First-principles data

formula	symmetry	case	theory	remark	result	observed
Mn-Ta-W-Cr compound MnTa2W2Cr	C2/m, no. 12	-	DFT (PBE)	-	volume 15.6 Å³ per atom	-
strontium indium tantalum oxide (Sr2InTaO6)	I4/m, no. 87	-	DFT (r2SCAN)	-	theoretical band gap 4.79 eV	Sr2InTaO6 (P21/c): band gap 3.84 eV (powder, diffuse reflectance)
Ga3AlAs2Sb2	Pmm2	-	DFT (PBEsol)	-	lattice constant a 4.177 Å; lattice constant b 4.178 Å; lattice constant c 11.78 Å; density 5.084 g/cm³; mean distance to the nearest neighbour 2.525 Å	-
copper gallium sulfide (CuGaS2)	P3m1, no. 156	(0001) plane strained biaxially by -1.5%	PET-MAD-S 1.6 (machine-learned potential)	-	energy relative to the unstrained cell 4.344 meV/atom; mean in-plane stress, positive in tension -2.469 GPa	-
rhombohedral Bi	R-3m	-	vdW-DF-C09	-	highest zone-centre vibration of the computed cell 100.5 cm⁻¹	-
GaAlNP	P3m1, no. 156	-	WC	-	theoretical band gap 0.00 eV	-
ordered Hf0.5Ti0.5Si2	Amm2, no. 38	[100] axis strained uniaxially by +2.4%	PET-OMat-S (machine-learned potential)	-	energy relative to the unstrained cell 5.442 meV/atom; uniaxial stress, positive in tension 4.623 GPa	-
Mg3N2O8	P21/c, no. 14	-	DFT (PBE)	-	formation energy -1.22 eV per atom	-
strontium titanium bismuth oxide (Sr2TiBiO6)	P4/mmm, no. 123	-	DFT (PBE)	-	formation energy -2.37 eV per atom	-
tungsten sulfide (WS2)	-	sheet, +1% in-plane uniaxial strain perpendicular to the shortest lattice vector	DFT (r2SCAN)	-	energy relative to the unstrained cell 1.236 meV/atom; uniaxial stress, positive in tension 1.439 N/m	-
Co-Fe-Pt compound Co4FePt3	I4/mmm, no. 139	(001) plane strained biaxially by +2%	DFT (PBEsol)	doubtful	spin polarisation near the Fermi level -69.22 %; energy relative to the unstrained cell 9.120 meV/atom	-
Al2S2Se	P-3m1	-	PBE+D3(BJ)	-	volume 22.0 Å³ per atom	-
ordered Sb2Te0.5Se0.5	P-3m1, no. 164	-	SevenNet-0 (machine-learned potential)	-	shear modulus (Hill average) 11.81 GPa; Young's modulus (Hill average) 31.88 GPa; elastic constant C11 63.56 GPa; elastic constant C12 27.30 GPa; elastic constant C13 27.04 GPa; elastic constant C33 38.16 GPa	-
ordered Zr0.5Ti0.5O2	P2/c, no. 13	(010) plane strained biaxially by +2%	DFT (PBE)	-	energy relative to the unstrained cell 5.938 meV/atom; mean in-plane stress, positive in tension 3.607 GPa	-
iridium molybdenum oxide (IrMoO5)	Amm2, no. 38	(001) plane strained biaxially by +2.4%	rSCAN	-	density of states within about 0.2 eV of the Fermi level 0.280 states/eV per atom	-
lanthanum ruthenium silicide (LaRu3Si2)	P6/mmm, no. 191	-	revTPSS	-	formation energy -0.65 eV per atom	-